{"formula": "BaP₃", "sg": "P2₁/c, No. 14", "xc": "revPBE0", "optical absorption threshold at 10 per micron [eV]": 3.188, "optical reflectance for 589 nm light [%]": 24.96, "refractive index at a wavelength of 589 nm": 2.997, "extinction coefficient at 589 nm": 0.000, "refractive index at a wavelength of 193 nm": 2.310, "extinction coefficient at 193 nm": 1.895}
{"formula": "Nb₃Te₄V₂", "sg": "Cm, No. 8", "xc": "GGA-PBEsol", "volume [Å^3/atom]": 20.2}
{"formula": "Bi₂In₆PSb₃", "sg": "Cm, No. 8", "case": "+3% strain along [001], no Poisson relaxation", "xc": "r²SCAN", "calculated electronic band gap [eV]": 0.00}
{"formula": "Hg₄Mg₃Se₇", "sg": "R3m, No. 160", "xc": "HSE", "calculated Eg^dir [eV]": 0.514, "harmonic mean of the directional hole effective masses [m_e]": 0.173}
{"formula": "C₃Si₂", "sg": "Imma, No. 74", "xc": "r²SCAN", "ρ_calc [g/cm³]": 3.178, "average nearest-neighbor distance ⟨dNN⟩ [Å]": 1.766, "cell length a [Å]": 2.885, "b-axis length [Å]": 2.987, "cell length c [Å]": 22.36, "average nearest-neighbor distance at the 4-coordinate C site [Å]": 1.781}
{"formula": "CaCoLa₂O₁₂SrTe₂", "sg": "R3, No. 146", "xc": "r²SCAN", "remark": "doubtful", "electron effective mass [m_e]": 3.55}
{"formula": "cubic TiS2", "sg": "Fd-3m", "case": "-2.4% uniaxial strain along [001]", "xc": "r²SCAN", "volume [Å^3/atom]": 19.5, "expt.": "unstrained TiS2 (C2/m): volume = 39.12 Å³/atom (diffraction)"}
{"formula": "La₅Sb₆Sc", "sg": "C2/m, No. 12", "xc": "mBEEF", "density of states within about 0.4 eV of the Fermi energy [states/eV per atom]": 0.132}
{"formula": "AuBiNiSbSr", "sg": "P4/nmm, No. 129", "xc": "SCAN", "remark": "doubtful: it includes the strain energy of another functional's geometry", "heat of formation [eV atom⁻¹]": -0.56}
{"formula": "Cd₂Cu₄HfS₈Sn", "sg": "Amm2, No. 38", "case": "+0.8% [100] uniaxial strain", "xc": "HSE", "maximum first-shell bond length around hafnium [Å]": 2.397, "average transverse strain [%]": -0.278}
{"formula": "FeMn₃Ni₃", "sg": "R3m, No. 160", "case": "+1.6% [0001] uniaxial strain", "xc": "PET-MAD-S 1.6 (machine-learned potential)", "volume [Å^3/atom]": 10.4}
{"formula": "MgSe₄TeZn₄", "sg": "Imm2, No. 44", "case": "-3.6% biaxial strain parallel to (001)", "xc": "PET-MAD-S 1.6+D3(BJ) (machine-learned potential)", "strain energy per atom [meV atom⁻¹]": 14.87, "average in-plane normal stress (+ tensile, − compressive) [GPa]": -2.882}